First-principles data

compound; space group; system; measured; functional; result
stannite ZnCu2GeS4; -; ε_[001] = +2%, uniaxial; unstrained ZnCu2GeS4 (stannite, I-42m): band gap = 2.25 eV (300 K, direct); HSE06; "theoretical min. direct gap 1.793 eV; median photon energy of the optical transitions 6.887 eV; strain energy per atom 1.412 meV per atom; axial stress under uniaxial loading (tensile positive) 1.134 GPa"
Ta2O5; C2/m; ε_[001] = +0.8%, uniaxial; unstrained Ta2O5 (Amm2): band gap = 4.0 eV (powder, diffuse reflectance); DD-r2SCANH; theoretical min. direct gap 6.148 eV